DFT results

| crystal | symmetry | case | method | result | observed |
|---|---|---|---|---|---|
| SrGe2As2 | - | V_Sr^× in a sheet, 35-atom cell | HSEsol | calculated largest E_g near the Fermi energy 0.821 eV | - |
| gallium monosulfide | #166 | Ir_Ga, 1 in 14 | rVV10 | calculated largest E_g near the Fermi energy 0.393 eV; calculated occupied-unoccupied gap 0.393 eV | GaS (3-layer polytype, R-3m): band gap = 2.55 eV (film, room-temperature photoluminescence) |
| HfTlSe2Cl | #11 | Sb_Se (3-fold site), 1 in 16 | r2SCAN meta-GGA | calculated largest E_g near the Fermi energy 0.932 eV; calculated occupied-unoccupied gap 0.000 eV | - |
| Al5GaSb6 | #146 | - | r2SCAN meta-GGA | calculated largest E_g near the Fermi energy 1.125 eV; calculated occupied-unoccupied gap 1.125 eV | - |
| Mg2NaKP2 | #99 | K_Na^×, 24-atom cell | HSE06 hybrid DFT | calculated largest E_g near the Fermi energy 2.243 eV; calculated occupied-unoccupied gap 2.243 eV | - |
| Zn2Cd3Se2Te3 | #8 | Hg_Cd (next to 4 Se), 1 in 9 | r2SCAN meta-GGA | calculated largest E_g near the Fermi energy 0.664 eV; calculated occupied-unoccupied gap 0.664 eV | - |
| chalcopyrite magnesium germanium diarsenide | - | Co_Mg, 1 in 8 | rSCAN | calculated largest E_g near the Fermi energy 0.637 eV; calculated occupied-unoccupied gap 0.637 eV | - |
| Ti2LaKO6 | #123 | - | WC | calculated largest E_g near the Fermi energy 1.852 eV; calculated occupied-unoccupied gap 1.852 eV | - |
| mercuric cyanamide | #14 | Zn_Hg, 25% Zn | optB88-vdW | calculated largest E_g near the Fermi energy 1.518 eV; calculated occupied-unoccupied gap 1.518 eV | - |
| Ag3P11 | #8 | Pt_Ag (site 3 of 3), 1 in 6 | DFT (PBEsol) | calculated largest E_g near the Fermi energy 0.432 eV; calculated occupied-unoccupied gap 0.000 eV | - |
| ZrW2O8 | - | N substituting for O (1-fold site) in a sheet, 1 in 24 | HSE06 hybrid DFT | calculated largest E_g near the Fermi energy 2.111 eV; calculated occupied-unoccupied gap 2.111 eV; net magnetic moment of the simulation cell (spin only) 1 μB; largest local magnetic moment (spin contribution) 0.604 μB | - |
| Sn3GeO5 | #4 | - | r2SCAN meta-GGA | calculated largest E_g near the Fermi energy 1.893 eV; calculated occupied-unoccupied gap 1.893 eV | - |
| Ba6S5Te | C2/m | - | HSEsol | calculated largest E_g near the Fermi energy 2.713 eV; calculated occupied-unoccupied gap 2.713 eV | - |
| InGa7TeSe7 | P3m1 | neutral In-on-Ga antisite (site 4 of 7), 48-atom cell | HSE06+D3(BJ) | calculated largest E_g near the Fermi energy 0.934 eV; calculated occupied-unoccupied gap 0.934 eV | - |
| Cu4Ga3AlSe8 | P1 | neutral Se vacancy (site 7 of 8), 32-atom cell | HSE06 hybrid DFT | calculated largest E_g near the Fermi energy 1.748 eV; calculated occupied-unoccupied gap 1.748 eV | - |
| tetragonal perovskite potassium metaniobate | - | Eu_K, 25% Eu | HSE06 hybrid DFT | calculated largest E_g near the Fermi energy 2.375 eV; calculated occupied-unoccupied gap 0.000 eV | - |